With mBEEF, we obtain for Fe2CrCSn [P4/mmm] (+3% uniaxial strain along [001], other dimensions held) a magnetic moment of 1.39 μ_B/atom.
With HISS, we obtain for CrGe [P2₁3] (+1.5% biaxial strain in (001), no Poisson relaxation) a density of states within about 0.2 eV of the Fermi energy of 0.347 states/eV per atom, a DOS spin polarization near EF of -9.04 % and a largest atomic spin magnetic moment of 3.982 Bohr magnetons.
Calculations on Li7TaO6 [R3] (-1.5% biaxial strain in the (11-20) plane) with SevenNet-0 (machine-learned potential) yield an energy difference ΔE with respect to the unstrained lattice of 2.149 meV per atom and a half-trace of the in-plane stress tensor (compression negative) of -2.413 GPa.
Calculations on RbLiZnS₂ [C2/c] with DFT (r2SCAN) yield a cell volume per atom of 22.3 Å3/atom.
With DFT (PBEsol), we obtain for Ca₄N₂ClI [R3̄m] a lowest optical phonon frequency at Γ (imaginary shown as negative) of 64.08 cm-1, a mean electronic dielectric constant ε∞ of 5.307, an orientation-averaged phonon thermal conductivity at room temperature of 4.037 W m-1 K-1, a κL perpendicular to c at room temperature of 5.316 W m-1 K-1, a c-axis lattice thermal conductivity at room temperature of 1.477 W m-1 K-1 and a mean phonon thermal conductivity κph at room temperature, excluding phonon-isotope scattering of 4.086 W m-1 K-1.
Calculations on AgCu₂AlO₄ [I4̄2m] with PBEsol+DMFT yield a highest long-lived on-site d-electron moment in the paramagnetic (PM) phase of 0.880 Bohr magnetons and a maximum equal-time d-shell moment of 0.952 Bohr magnetons.
With PET-OMat-S (machine-learned potential), we obtain for Ca2PtCu3 [R-3m] a c44 of 31.67 GPa, a Poisson's ratio (Hill) of 0.347, a longitudinal sound speed in the polycrystalline material of 3.974 km s⁻¹, a vt (polycrystal) of 1.924 km s⁻¹ and a θD from the mean sound velocity of 247.3 K.
Calculations on Ca₃At₄I₂ [P1̄] with HSE06+D3 yield a ρ_calc of 5.086 g/cm3, an average nearest-neighbor distance of 3.184 Å, a cell parameter a of 7.907 Å, a unit-cell parameter b of 7.906 Å, a cell parameter along the c axis of 8.611 Å and an average distance from At to its 3 nearest neighbors of 3.232 Å.
Experiment gives SnBr2 (Pnma) a band gap of 3.4 eV (powder, 300 K, diffuse reflectance). Calculations on SnBr₂ [C2/m] with hybrid DFT (HSE06) yield a computed bandgap of 2.48 eV.
With MS-B86bl, we obtain for PbHg₂ZnTe₄ [P4̄m2] a heat of formation of -0.23 eV atom⁻¹.
Calculations on GaAsO₄ [C222₁] with r²SCAN+D3(BJ)-ATM yield an εs of 5.4.
Calculations on VFeCoSn [F4̄3m] with DFT (PBEsol) yield a lowest optical phonon frequency at Γ (imaginary shown as negative) of 157.6 cm-1.
Calculations on KBSiS₄ [I4̄] with DFT (r2SCAN) yield an average electron effective mass of 0.81 m_0.
With PET-OMAD-S (machine-learned potential), we obtain for cubic Ti₂C a polycrystalline shear modulus in the Voigt-Reuss-Hill approximation of 85.89 GPa, a Young's modulus (Voigt–Reuss–Hill average) of 213.4 GPa, a c11 of 200.3 GPa, a c12 of 107.2 GPa, a c44 of 129.3 GPa and a Poisson's ratio (Hill) of 0.243.
Calculations on CuCdSn₂Sb₄ [I4̄] with DFT (r2SCAN) yield a cell volume per atom of 32.1 Å3/atom.
Calculations on SnPAsO₆ [P312] (at the lattice parameters of SnVAsO₆) with DFT (PBEsol) (remark: without LO-TO splitting) yield a highest-frequency Γ mode without LO–TO splitting of 798 cm-1.
Calculations on RbBeCl3 [Cmc21] (+2.4% uniaxial strain along [001], other dimensions held) with hybrid DFT (HSE06) yield a computed bandgap of 6.65 eV.
With DFT (PBEsol), we obtain for HfCuGa₅ [P4/mmm] (remark: without LO-TO splitting) a highest-frequency Γ mode without LO–TO splitting of 234 cm-1.
Experiment gives CoFe (Pm-3m) an ordered moment of 3 μB (B2, for Fe, ordered alloy, approximate value, polarised neutron diffraction). With LAK, we obtain for B2 CoFe [Pm3̄m] a density of states within about 0.2 eV of the Fermi energy of 0.290 states/eV per atom, an average Fermi velocity of 7.551 10⁵ m/s, a DOS spin polarization near EF of -12.30 % and a largest atomic spin magnetic moment of 3.098 Bohr magnetons.
Calculations on Fr₂Mn₂BrCl₅ [Amm2] (uniaxial [100] strain of +1.6%) with DFT (PBEsol) (remark: not the ground state; without LO-TO splitting) yield a highest-frequency Γ mode without LO–TO splitting of 266 cm-1.
With DFT (r2SCAN), we obtain for ZnTiO₃ [Cmc2₁] (remark: without LO-TO splitting) a highest-frequency Γ mode without LO–TO splitting of 775 cm-1.
Calculations on Zr₃TiO₈ [P4̄3m] (+1.6% biaxial strain in (001), no Poisson relaxation) with DFT (r2SCAN) (remark: without LO-TO splitting) yield a highest-frequency Γ mode without LO–TO splitting of 724 cm-1.
With DFT (r2SCAN), we obtain for TaNb₂Pd₃ [P4/mmm] an electrical resistivity at 300 K of 16.4 uOhm cm.
Calculations on Ag₂ZnSiSTe₃ [Cm] with PET-OMAD-S (machine-learned potential) yield a polycrystalline shear modulus in the Voigt-Reuss-Hill approximation of 15.88 GPa, a Young's modulus (Voigt–Reuss–Hill average) of 43.08 GPa, a Poisson's ratio (Hill) of 0.357, a longitudinal sound speed in the polycrystalline material of 3.555 km s⁻¹, a vt (polycrystal) of 1.678 km s⁻¹ and a θD from the mean sound velocity of 188.2 K.
Calculations on Cu₂HfAs₂ [P3̄m1] with PET-OMat-S (machine-learned potential) yield a lowest optical phonon frequency at Γ (imaginary shown as negative) of 82.94 cm-1.
Calculations on PbSi₅C₄Ge₂ [P3m1] with DFT (PBEsol) (remark: without LO-TO splitting) yield a highest-frequency Γ mode without LO–TO splitting of 825 cm-1.
Calculations on LaAu₂AgAl₂ [P3̄m1] (at the lattice parameters of SrAu₂AgAl₂) with DFT (r2SCAN) yield a density of states within about 0.2 eV of the Fermi energy of 0.468 states/eV per atom, an isotropically averaged Drude plasma energy of 5.079 eV, an in-plane Drude plasma frequency of 5.812 eV, an unscreened plasma frequency along c of 3.133 eV, an orientation-averaged ρλ product of 14.03 10⁻¹⁶ Ω m² and a bulk resistivity × MFP, basal plane of 11.09 10⁻¹⁶ Ω m².
With DFT (PBEsol), we obtain for Ru₂O₃ [C2/c] a lowest optical phonon frequency at Γ (imaginary shown as negative) of -83.87 cm-1.
Experimentally, CaWO4 (I41/a) has a = 5.24, c = 11.38 Å (scheelite) and a density of 6.06 g/cm³ (scheelite, 298 K). Calculations on CaWO4 [I41/a] with DFT (r2SCAN) yield a cell parameter a of 5.242 Å, a cell parameter along the c axis of 11.34 Å, a ρ_calc of 6.136 g/cm3, an average nearest-neighbor distance of 1.897 Å, a shortest O–X distance (X in the first shell) of 1.789 Å and a longest O–X distance (X = first-shell neighbor) of 1.789 Å.
With PBEsol+DMFT, we obtain for YNi₂P₂ [P3̄m1] a highest long-lived on-site d-electron moment in the paramagnetic (PM) phase of 0.074 Bohr magnetons, a maximum equal-time d-shell moment of 1.029 Bohr magnetons and a m*/m_band of 1.212.
Calculations on LiCu6Ge [P-6m2] with DFT (r2SCAN) yield an electrical resistivity at 300 K of 9.2 uOhm cm.
Calculations on MnFeNiGa [F4̄3m] with RPA@PBEsol (remark: doubtful: it includes the strain energy of another functional's geometry) yield a heat of formation of -0.19 eV atom⁻¹.